{"compound": "Au3InAl2", "space_group": "No. 123", "method": "r²SCAN+rVV10", "electronic density of states near the Fermi level (within about 0.2 eV) [states/eV per atom]": 0.350}
{"compound": "Co3PdC", "space_group": "Pm-3m", "method": "DFT-LDA", "mean atomic volume [Å³/atom]": 10.2}
{"compound": "Rb3Cr3Se2S4", "space_group": "P1", "method": "hybrid DFT (HSE06)", "calculated band-gap energy [eV]": 2.17}
{"compound": "Sc2SbBi", "space_group": "No. 194", "system": "under biaxial strain of +1% in the (0001) plane", "method": "DFT (r2SCAN)", "electronic density of states near the Fermi level (within about 0.2 eV) [states/eV per atom]": 0.185, "total energy per atom referenced to zero strain [meV/atom]": 1.730, "mean biaxial stress (tension positive) [GPa]": 1.044}
{"compound": "Rh2ZnAl", "space_group": "Fm-3m", "system": "+1% uniaxial strain along [001]", "method": "HISS", "electronic density of states near the Fermi level (within about 0.2 eV) [states/eV per atom]": 0.200, "mean Fermi speed [10⁵ m/s]": 10.90, "total energy per atom referenced to zero strain [meV/atom]": 0.994, "uniaxial stress (tension positive) [GPa]": 2.494}
{"compound": "LiLu2RuO6", "space_group": "No. 14", "system": "-1.6% strain applied along the [010] axis", "method": "hybrid DFT (HSE06)", "min. optical phonon freq. at Γ (imag. as negative) [cm^-1]": 59.64}
{"compound": "ordered Rb0.5Cs0.25K0.25AgS", "space_group": "No. 12", "system": "under biaxial strain of +1% in the (100) plane", "method": "hybrid DFT (HSE06)", "mean atomic volume [Å³/atom]": 28.1}
{"compound": "Rb2PdH6", "space_group": "No. 225", "system": "at 3 gigapascals", "method": "DFT (r2SCAN)", "min. optical phonon freq. at Γ (imag. as negative) [cm^-1]": 92.76, "ε∞ (isotropic average)": 2.871, "directionally averaged long-wavelength refractive index": 1.694, "linear birefringence (e-ray index minus o-ray index)": 0.000}
{"compound": "KAu2P2", "space_group": "No. 139", "method": "BEEF-vdW", "electronic density of states near the Fermi level (within about 0.2 eV) [states/eV per atom]": 0.250, "elastic modulus C11 [GPa]": 13.00, "elastic modulus C12 [GPa]": 111.3, "elastic modulus C13 [GPa]": 45.68, "elastic modulus C33 [GPa]": 96.12, "elastic modulus C44 [GPa]": 26.66}
{"compound": "Ba3Sb2O8", "space_group": "No. 166", "method": "DFT (r2SCAN)", "mean atomic volume [Å³/atom]": 17.5}
{"compound": "ZrSiO4", "space_group": "No. 216", "system": "at the lattice parameters of TiSiO4", "method": "r²SCANh", "calculated smallest direct gap [eV]": 6.307}
{"compound": "BaCdO2", "space_group": "R-3m", "measured": "BaCdO2 (Pnma): volume 16.86 Å³/atom (diffraction)", "method": "DFT (PBEsol)", "mean atomic volume [Å³/atom]": 16.4}
{"compound": "Rb2CdF2I2", "space_group": "No. 139", "method": "SOGGA", "mean atomic volume [Å³/atom]": 27.8}
{"compound": "KSnP", "space_group": "R3m", "method": "MACE-MPA-0 (machine-learned potential)", "min. optical phonon freq. at Γ (imag. as negative) [cm^-1]": 89.90}
{"compound": "Ba2ZnO2BrCl", "space_group": "No. 8", "method": "MACE-MPA-0 (machine-learned potential)", "polycrystalline transverse sound velocity [km/s]": 1.616, "Debye characteristic temperature from elastic data [K]": 183.8}
{"compound": "CuInAu2Sn2", "space_group": "No. 160", "method": "hybrid DFT (HSE06)", "calculated band-gap energy [eV]": 0.00}